According to HSE, Al₂GaInP₄ (space group P4̄2m) (+2.4% axial strain in the [001] direction) has a calculated smallest direct gap of 2.231 eV, an E_strain of 4.055 meV/atom and a tension-positive uniaxial stress of 2.153 GPa.
According to HSE, Cd₆S₃Se₂Te (space group P1) has a calculated smallest direct gap of 1.647 eV.
According to HSE, NaZnAsO4 (space group I-4) has a calculated smallest direct gap of 5.215 eV.
At the PBEsol+D3(BJ) level, silver thiophosphate (space group Pmn2₁) (ε_biax = +1.5% in the (001) plane) shows a calculated smallest direct gap of 0.930 eV. Experiment gives unstrained Ag3PS4 (Pmn21) a band gap of 2.43 eV (powder, diffuse reflectance).
At the HSE level, Al₅As₃P₂ (space group I4̄m2) (P = 1.5 GPa) shows a calculated smallest direct gap of 2.220 eV.
According to DFT-LDA, Pb₄SSr₂Te₅ (space group C2/m) has a calculated smallest direct gap of 1.165 eV.
According to DD-RSH-CAM, CdMgSe₄Zn₂ (space group I4̄2m) has a calculated smallest direct gap of 2.934 eV.
According to HISS+SOC, barium carbonate (space group C2/m) has a calculated smallest direct gap of 6.943 eV.
According to HSE, CdPb3S3Se (space group R3m) (on the lattice of CdHg3S3Se) (remark: doubtful: a control may not isolate what it is meant to, or may not be quite as described) has a calculated smallest direct gap of 1.149 eV.
According to HSE12, Hg₂PbSSeTe (space group P2₁) has a calculated smallest direct gap of 2.227 eV.
At the r²SCAN level, S₅SnZn₄ (space group Imm2) shows a calculated smallest direct gap of 1.249 eV.
According to HSE, As₆Ga₅In (space group P31m) (-1.5% axial strain in the [112̄0] direction) has a calculated smallest direct gap of 0.983 eV, an E_strain of 1.916 meV/atom and a tension-positive uniaxial stress of -1.718 GPa.
According to AM05+U, LuInV2O8 (space group I-4) has a calculated smallest direct gap of 2.252 eV.
At the r²SCAN level, CdAs2 (space group I4122) (-0.8% uniaxial strain along [110]) shows a calculated smallest direct gap of 1.153 eV.
According to GGA-PBEsol, silver tantalate (space group R3̄c) has a calculated smallest direct gap of 1.820 eV.
At the WC level, MgZrIrIn (space group F-43m) (+1.5% uniaxial strain along [110]) shows a calculated smallest direct gap of 1.216 eV.